First-principles data

At the PBEsol level, the neutral B vacancy in tetragonal Ni$_2$B (I4/mcm) (24-atom host supercell) shows a mean outward shift of the defect site's first shell of neighbours of -0.002 Å and a largest shift of a host atom of 0.035 Å.
According to r2SCAN, a neutral O vacancy (next to 2 Sc and 1 Sn) in Sc4SnO8 (C2/m) (26-atom cell, from the pure elements) (remark: doubtful: it includes the strain energy of another functional's geometry) has a defect formation energy of 5.0 eV.
According to PBE, a (111) slab of antifluorite Ir$_2$P (9.7 Å thick layer) has a work function of 5.0 eV.
According to PBE, S substituting for N in rhombohedral Al$_6$C$_3$N$_2$ (R$\bar{3}$m) (site fraction 1/6) (remark: doubtful) has a substitution energy of 1.6 eV.
At the PBEsol level, Si substituting for Ga in tetragonal GaAs (I$\bar{4}$m2) (3.7% Si doping, -2% biaxial strain in the (001) plane) shows a computed gap between filled and empty levels of 0.000 eV.
According to MS2, a (010) slab of orthorhombic Ta$_2$NbC$_3$ (Immm) (9.0 Å thick layer) (remark: doubtful: it includes the strain energy of another functional's geometry) has a surface energy of 1.8 J/m2.
At the PBEsol level, a (100) slab of monoclinic W$_2$Mo$_3$ (C2/m) (19.2 Å thick layer) shows a surface energy of 3.4 J/m2.
At the MACE-MPA-0 (machine-learned potential) level, a neutral Hf-on-V antisite in HfVH4 (R-3m) (24-atom cell, from the pure elements) shows a defect formation energy of -1.0 eV.
At the r2SCAN level, a two-dimensional (2D) nanosheet of α-GeSe (Pnma) (1-layer) shows an electron affinity of 3.3 eV. When GeSe (Pnma) is measured, the electron affinity is 4.27 eV (ionisation energy less the band gap).
At the PBE level, orthorhombic K$_2$MnTe$_2$ (Ibam) shows a lattice constant a of 7.496 Å, a lattice constant b of 14.31 Å, a lattice constant c of 7.004 Å, a density of 3.434 g/cm³, a mean distance to the nearest neighbour of 3.087 Å and a mean distance from Mn to its 4 nearest neighbours of 2.760 Å. In the lab, it shows a = 7.478, b = 14.105, c = 6.873 Å (diffraction, on the paper's own axes).
At the PBEsol level, tetragonal Ba$_2$BiNbO$_6$ (I4/m) shows a mean electron mass of 0.56 m_e.
According to PBEsol, hexagonal SiO$_2$ (P6$_3$22) has a lattice constant a of 5.058 Å and a lattice constant c of 8.602 Å. Measurements on it find a = 5.01 Å (β-tridymite (intermediate)).
According to PBEsol, a neutral O interstitial in FeSi-type CoSi (supercell size: 32 atoms, chemical potential limit: Si-rich) (remark: doubtful) has a defect formation energy of 2.3 eV.
According to PBEsol, tetragonal B$_2$SbP (P$\bar{4}$m2) has a density of 4.996 g/cm³, a mean distance to the nearest neighbour of 2.065 Å, a mean distance from P to its 4 nearest neighbours of 2.015 Å and a mean distance from Sb to its 4 nearest neighbours of 2.217 Å.
According to r2SCAN+rVV10, a sheet of Ge2Sb4Se3Te5 (Cm) (1 layer) has a computed smallest direct gap of 0.552 eV.
At the PBEsol level, a (110) slab of zinc-blende CdS (10.3 Å thick layer) shows an ionization energy of 6.0 eV. In the lab, CdS (phase not stated) shows an ionisation energy of 6.7 eV (single crystal, (110) face, 1x1 surface).